Calculated properties

Q: What does SCAN give for Zr2BiNaO6 (Fm-3m)?
A: The mean electron mass is 0.26 m_e.

Q: What does r2SCAN+rVV10 give for a two-dimensional (2D) nanosheet of zinc iodide?
A: The ionization energy is 6.35 eV.

Q: What does PBE+D3(BJ) give for BiSbS3 (C2) (+3.6% (100) biaxial strain, out-of-plane dimension fixed) (remark: doubtful: it relaxed to a cell whose proportions differ from the given one's by over 8%)?
A: The calculated smallest direct gap is 1.203 eV.

Task: estimate the GW (G₀W₀@PBE) result for Ga4Se3S (P3m1) (under biaxial strain of -1.2% in the (0001) plane).
Answer: calculated band gap 1.88 eV

Q: What does HSE06@PBE give for Sn2BiLiO6 (R3)?
A: The calculated smallest direct gap is 4.263 eV.

Experiment gives unstrained CuAlO2 (P63/mmc) a volume of 9.99 Å³/atom (diffraction).
Task: estimate the rigid-ion Morse (force field) result for 2H delafossite copper aluminum oxide (under biaxial strain of +2.4% in the (0001) plane).
Answer: volume 10.3 Å³/atom

Q: What does r2SCAN give for TaTiSr2O6 (P4/mmm)?
A: The energy of formation is -3.33 eV/atom.

Q: What does PBEsol give for InScYN3 (P3m1) (-2.4% (11-20) biaxial strain, out-of-plane dimension fixed)?
A: The energy relative to the unstrained cell is 22.76 meV/atom and the mean in-plane stress, positive in tension is -12.17 GPa.